Simulation summary

* SrO2 (space group I4/mmm): PET-OMat (a learned potential that was trained on PBE), at its own relaxed structure and not DFT's volume per atom 14.5 Å^3/atom; vs experimental value: volume = 13.76 Å³/atom (diffraction)
* rock-salt HoN: RPBE a-axis length 4.913 angstrom; vs experimental value: a = 4.875 Å (NaCl type)